First-principles data

At the DFT-PBE level, ordered Sn₀.₁₂₅Si₀.₈₇₅ (R3m) (under biaxial strain of +1% in the (0001) plane) shows a lattice constant a of 4.004 Å, a lattice constant c of 38.87 Å, a density of 2.911 g/cm³, a mean distance to the nearest neighbour of 2.394 Å, a shortest distance from Si to its first shell of neighbours of 2.353 Å and a longest distance from Si to its first shell of neighbours of 2.618 Å.
According to DFT-PBE, tetragonal BaTiO₃ has a lattice constant a of 3.991 Å, a lattice constant c of 4.219 Å, a density of 5.762 g/cm³, a mean distance to the nearest neighbour of 2.090 Å, a shortest distance from Ba to its first shell of neighbours of 2.813 Å and a longest distance from Ba to its first shell of neighbours of 2.997 Å. Experimentally, BaTiO3 (P4mm) has a = 3.996, c = 4.029 Å (powder XRD) and a density of 6.02 g/cm³ (tetragonal, calculated from crystal structure).
At the DFT-PBEsol level, Na₆SiWO₈ (P2) (under biaxial strain of -0.5% in the (100) plane) shows a lattice constant a of 5.284 Å, a lattice constant b of 6.594 Å, a lattice constant c of 5.591 Å, a density of 4.263 g/cm³, a mean distance to the nearest neighbour of 1.950 Å and a shortest distance from W to its first shell of neighbours of 1.850 Å.
At the DFT-PBEsol level, ordered CdS₀.₅Se₀.₅ (P4̄m2) (under biaxial strain of -3% in the (001) plane) shows a lattice constant a of 4.088 Å, a lattice constant c of 6.215 Å, a density of 5.368 g/cm³, a mean distance to the nearest neighbour of 2.547 Å, a shortest distance from Cd to its first shell of neighbours of 2.525 Å and a longest distance from Cd to its first shell of neighbours of 2.612 Å.
According to DFT-PBEsol, delafossite CuAlO₂ (R3̄m) has a lattice constant a of 2.851 Å, a lattice constant c of 16.93 Å, a density of 5.124 g/cm³ and a mean distance to the nearest neighbour of 1.869 Å. Measurements on it find a = 2.86 Å (delafossite) and a density of 5.06 g/cm³ (delafossite).
According to DFT-PBEsol, Au2CuSn (C2/m) (at 0.5 GPa) has a lattice constant a of 4.554 Å, a lattice constant b of 4.575 Å, a lattice constant c of 6.649 Å, a density of 13.81 g/cm³ and a mean distance to the nearest neighbour of 2.751 Å.
At the DFT-PBEsol level, Li₂VSe₂ (Fmm2) (under biaxial strain of +2% in the (001) plane) shows a lattice constant a of 8.309 Å, a lattice constant b of 8.590 Å, a lattice constant c of 11.57 Å, a density of 3.583 g/cm³, a mean distance to the nearest neighbour of 2.524 Å and a shortest distance from V to its first shell of neighbours of 2.490 Å.
According to DFT-PBEsol, perovskite EuTiO₃ (Pm3̄m) (at p = 6 GPa) has a lattice constant a of 3.841 Å, a density of 7.260 g/cm³, a mean distance to the nearest neighbour of 2.080 Å, a shortest distance from Eu to its first shell of neighbours of 2.716 Å, a longest distance from Eu to its first shell of neighbours of 2.716 Å and a change in volume of -2.858 %. Measurements on EuTiO3 (perovskite type, Pm-3m) at ambient pressure find a = 3.897 Å and a density of 6.952 g/cm³ (X-ray cell volume).
At the PBE+U level, K₂V₄O₉ (C2/m) shows a lattice constant a of 18.36 Å, a lattice constant b of 3.904 Å, a lattice constant c of 11.88 Å and a β of the conventional cell of 107.1 °.
At the DFT-PBEsol level, ordered ZnTe₀.₅S₀.₂₅Se₀.₂₅ (Amm2) (at p = 2 GPa) shows a lattice constant a of 4.057 Å, a lattice constant b of 8.118 Å, a lattice constant c of 11.40 Å, a density of 5.553 g/cm³, a mean distance to the nearest neighbour of 2.419 Å and a shortest distance from Te to its first shell of neighbours of 2.555 Å.
At the DFT-PBEsol level, YRe2SiC (Cmcm) (-0.75% uniaxial strain along [100]) shows a lattice constant a of 3.885 Å, a lattice constant b of 10.81 Å, a lattice constant c of 7.250 Å, a density of 10.93 g/cm³, a mean distance to the nearest neighbour of 2.189 Å and a shortest distance from C to its first shell of neighbours of 1.931 Å.
According to DFT-PBE, ScCu₄In₃O₈ (C2/m) (under biaxial strain of -0.8% in the (001) plane) has a lattice constant a of 11.73 Å, a lattice constant b of 3.291 Å, a lattice constant c of 11.60 Å, a density of 5.789 g/cm³, a mean distance to the nearest neighbour of 1.934 Å and a shortest distance from Sc to its first shell of neighbours of 2.139 Å.
At the DFT-PBE level, HfNbTi2O8 (Pmmm) (-1% biaxial strain in the (100) plane) shows a lattice constant a of 3.099 Å, a lattice constant b of 6.611 Å, a lattice constant c of 6.710 Å, a density of 5.981 g/cm³, a mean distance to the nearest neighbour of 2.006 Å and a shortest distance from Hf to its first shell of neighbours of 2.051 Å.
At the PBE+U level, K₂Fe₂Ta₄O₁₃ (C2/m) shows a lattice constant a of 16.62 Å, a lattice constant b of 3.927 Å, a lattice constant c of 9.571 Å and a β of the conventional cell of 101.0 °.
At the DFT (r2SCAN) level, LaYIn2O6 (P3m1) (at 9 GPa) shows a lattice constant a of 3.616 Å, a lattice constant c of 11.34 Å, a density of 7.157 g/cm³, a mean distance to the nearest neighbour of 2.236 Å, a shortest distance from O to its first shell of neighbours of 2.140 Å and a longest distance from O to its first shell of neighbours of 3.097 Å.
According to DFT-PBEsol, YMo4N5 (P4/mmm) (+3% uniaxial strain along [001]) has a lattice constant a of 7.238 Å, a lattice constant c of 3.371 Å, a density of 5.103 g/cm³, a mean distance to the nearest neighbour of 1.941 Å, a shortest distance from Mo to its first shell of neighbours of 1.895 Å and a longest distance from Mo to its first shell of neighbours of 1.939 Å.
According to DFT (r2SCAN), AuAg₂Cu₂In₇ (P2) (under biaxial strain of -2% in the (001) plane) has a lattice constant a of 5.268 Å, a lattice constant b of 9.415 Å, a lattice constant c of 5.794 Å, a density of 9.143 g/cm³, a mean distance to the nearest neighbour of 2.764 Å and a shortest distance from Au to its first shell of neighbours of 2.851 Å.
At the DFT (LDA) level, Pt₄PdNi₃Si₈ (Pm) (under biaxial strain of -1.6% in the (001) plane) shows a lattice constant a of 5.307 Å, a lattice constant b of 3.400 Å, a lattice constant c of 11.81 Å, a density of 10.03 g/cm³, a mean distance to the nearest neighbour of 2.331 Å and a shortest distance from Ni to its first shell of neighbours of 2.273 Å.
According to DFT-PBE, ordered Cs₀.₅Rb₀.₅Fe₂As₂ (Cmmm) (under biaxial strain of -2.4% in the (100) plane) has a lattice constant a of 5.381 Å, a lattice constant b of 14.90 Å, a lattice constant c of 5.182 Å, a density of 5.926 g/cm³, a mean distance to the nearest neighbour of 2.564 Å and a shortest distance from Cs to its first shell of neighbours of 3.482 Å.
According to DFT (r2SCAN), Ag2PbO2 (C2/c) (-1.5% biaxial strain in the (001) plane) has a lattice constant a of 8.543 Å, a lattice constant b of 8.767 Å, a lattice constant c of 6.071 Å, a density of 8.668 g/cm³, a mean distance to the nearest neighbour of 2.124 Å and a shortest distance from Ag to its first shell of neighbours of 2.094 Å. When Ag2PbO2 (C2/c) is measured, b = 8.704 Å (crystal structure refinement, on the paper's own axes).
According to DFT-PBEsol, Si₂GeO₆ (C222) has a lattice constant a of 5.172 Å, a lattice constant b of 9.083 Å, a lattice constant c of 5.695 Å, a density of 2.790 g/cm³, a mean distance to the nearest neighbour of 1.640 Å and a shortest distance from O to its first shell of neighbours of 1.623 Å.
According to DFT-PBE, Nb5Ni4Cu4 (I4/m) has a lattice constant a of 10.12 Å and a lattice constant c of 3.613 Å.
At the PBE+D3(BJ) level, ZrWMo2S8 (Pmm2) (+2% uniaxial strain along [100]) shows a lattice constant a of 3.293 Å, a lattice constant b of 11.96 Å, a lattice constant c of 5.604 Å, a density of 5.443 g/cm³, a mean distance to the nearest neighbour of 2.426 Å and a shortest distance from S to its first shell of neighbours of 2.411 Å.
At the DFT-PBE level, InGaTe2 (I222) (+2% biaxial strain in the (100) plane) shows a lattice constant a of 6.924 Å, a lattice constant b of 8.540 Å, a lattice constant c of 8.628 Å, a density of 5.726 g/cm³, a mean distance to the nearest neighbour of 2.902 Å and a shortest distance from In to its first shell of neighbours of 2.841 Å.
At the DFT (r2SCAN) level, Cu₆ZnBi (Pmm2) (under biaxial strain of +2% in the (010) plane) shows a lattice constant a of 4.292 Å, a lattice constant b of 5.564 Å, a lattice constant c of 4.696 Å, a density of 9.708 g/cm³, a mean distance to the nearest neighbour of 2.540 Å and a shortest distance from Cu to its first shell of neighbours of 2.429 Å.
At the DFT (LDA) level, RbC₈ (P6/mmm) (+2% uniaxial deformation along [0001]) shows a lattice constant a of 4.932 Å, a density of 2.547 g/cm³, a mean distance to the nearest neighbour of 1.615 Å, a shortest distance from C to its first shell of neighbours of 1.423 Å, a longest distance from C to its first shell of neighbours of 1.424 Å and a mean transverse strain of -0.033 %.
According to PBE+D3(BJ), ordered GaSe₀.₂₅S₀.₇₅ (P3m1) (at p = 1 GPa) has a lattice constant a of 3.612 Å, a lattice constant c of 15.25 Å, a density of 4.375 g/cm³, a mean distance to the nearest neighbour of 2.366 Å, a shortest distance from Ga to its first shell of neighbours of 2.343 Å and a longest distance from Ga to its first shell of neighbours of 2.437 Å.
At the DFT-PBEsol level, Al₆Sb₅As (Pm) (-3% uniaxial deformation along [100]) shows a lattice constant a of 7.230 Å, a lattice constant b of 4.357 Å, a lattice constant c of 10.59 Å, a density of 4.210 g/cm³, a mean distance to the nearest neighbour of 2.585 Å and a shortest distance from Al to its first shell of neighbours of 2.482 Å.
At the DFT-PBEsol level, ordered K₀.₂₅Na₀.₇₅In₀.₅Al₀.₅ (P4̄m2) (+0.5% uniaxial deformation along [110]) shows a lattice constant a of 5.145 Å, a lattice constant c of 7.276 Å, a density of 3.377 g/cm³, a mean distance to the nearest neighbour of 3.130 Å, a shortest distance from Al to its first shell of neighbours of 3.109 Å and a longest distance from Al to its first shell of neighbours of 3.767 Å.
According to DFT-PBEsol, TiBi₂AlO₆ (R3) has a lattice constant a of 5.516 Å, a lattice constant c of 13.21 Å, a density of 8.428 g/cm³, a mean distance to the nearest neighbour of 2.007 Å, a shortest distance from Bi to its first shell of neighbours of 2.356 Å and a longest distance from Bi to its first shell of neighbours of 2.496 Å.
At the DFT-PBE level, Sn₂Si₃CGe₄ (R3m) shows a lattice constant a of 3.965 Å, a lattice constant c of 49.11 Å, a density of 4.651 g/cm³, a mean distance to the nearest neighbour of 2.371 Å, a shortest distance from C to its first shell of neighbours of 2.208 Å and a longest distance from C to its first shell of neighbours of 2.375 Å.
At the DFT-PBEsol level, Cu₂ZrP₂ (P3̄m1) (+1.2% uniaxial deformation along [0001]) shows a lattice constant a of 3.761 Å, a lattice constant c of 6.157 Å, a density of 6.172 g/cm³, a mean distance to the nearest neighbour of 2.351 Å, a shortest distance from Cu to its first shell of neighbours of 2.271 Å and a longest distance from Cu to its first shell of neighbours of 2.385 Å.